compound  space group  case  expt.  functional  remark  theoretical electronic band gap [eV]
LiAgO  I4/mmm  -  -  r²SCAN  -  1.49
CdSb  Pbca  (010) slab, 8.3 Å thick layer  bulk CdSb (Pbca): band gap = 0.45 eV (300 K, quoted from Ermanis and Miller)  r²SCAN  -  0.95
bcc Fe  -  (110) slab, 5.9 Å thick layer  bulk Fe (Im-3m): band gap = 0 eV (a metal, no gap)  r²SCAN  -  0.00
β-NaS  P63/mmc  (11-20) surface, 4.5 Å film  -  GGA-PBEsol  -  1.74
Sb4Se5S  -  sheet  -  PBEsol+D3(BJ)  -  0.97
AlC2V  P6_3mc  (11-20) slab, 6.6 Å thick layer  -  revPBE  -  0.54
Hg2SeTe  P3m1  (11-20) slab, 8.8 Å thick layer  -  HSEsol  -  1.44
As3BGaIn  P3m1  (11-20) slab, 5.9 Å thick layer  -  LDA  -  0.15
Al2As5GaIn2  Cm  -  -  HSE06@PBE  -  1.29
S3SeSn2  R-3m  -  -  GGA-PBE  doubtful: the cells may differ in a second way, such as a distortion that only some of them made, so their differences needn't come from the stated change  0.76
Te  -  (0001) film, about 14 Å thick, with S for the outermost Te  -  HSEsol  -  0.00
InGaAlP3  Cm  (010) surface, 7.9 Å film  -  GGA-PBE  -  1.37
w-InN  -  -  band gap = 0.7 eV (photoluminescence)  HSE  -  0.57
Ge4S2SeTe  Pm  -  -  HSE06@PBE  -  0.51
ZrSnS2Se2  Pm  sheet, 2 layers  -  HSE  doubtful: so small a gap may close between the k-points  0.10
Heusler GeLiPd2  Fm-3m  (110) slab, 8.5 Å thick layer  bulk GeLiPd2 (Fm-3m): band gap = 0 eV (a metal, no gap)  GGA-PBEsol  -  0.00
GeSi5  Imm2  (100) surface, 3.9 Å film, hydrogen-capped  -  HSE06@PBE  -  2.87
CMo  P6_3/mmc  (10-10) slab, 7.6 Å thick layer  bulk CMo (NaCl type, Fm-3m): band gap = 0 eV (a metal, no gap)  GGA-PBE  -  0.00
PtSSn  P2_13  (001) slab, 6.1 Å thick layer  -  HSE  -  1.42
BGa3P4  P-43m  -  -  r²SCAN  -  1.35
HfSn2  -  (0001)-oriented slab, ca. 13 Å thick, outermost tin exchanged for indium  -  r²SCAN  -  0.00
Br6Mg2Sn  C2/m  atomically thin sheet, 2-layer slab  -  HSE06@PBE  -  3.59
3C-CSi  -  (110) slab, H-terminated 12.4 Å slab  bulk CSi (3C, F-43m): band gap = 2.42 eV (indirect, cryogenic temperature)  HSE06@PBE  -  2.75
AlAsBSb  R3m  -  -  mBJ  -  1.25
tetragonal NaO3Ta  -  -  NaO3Ta (Pnma): optical gap = 4.0 eV (at room temperature, from the onset of optical absorption)  HSE  -  3.71
Cd4STe3  P-43m  -  -  GGA-PBE  -  0.50
Bi6Te6Se2S  -  sheet  -  HSE  -  1.46
α-CdO4S  Pmn2_1  (100) slab, 13.1 Å thick layer  -  HSE06@PBE  -  4.63
Cu3Ni2  Immm  (001) slab, 6.2 Å thick layer  -  revPBE  -  0.00
baddeleyite-type HfO2  -  (001) slab, 10.6 Å thick layer  bulk HfO2 (monoclinic, P21/c): band gap = 5.7 eV  r²SCAN  -  4.71
InAlP2  Pmn21  -  Al0.5In0.5P (alloy, F-43m): smallest direct gap = 2.61 eV (film, 6e+17 carriers per cm³, p-type cladding layer in laser structure, photoreflectance)  GLLB-SC  -  2.48
AsLiRh2  Fm-3m  (110) slab, 6.2 Å thick layer  -  BLYP  -  0.00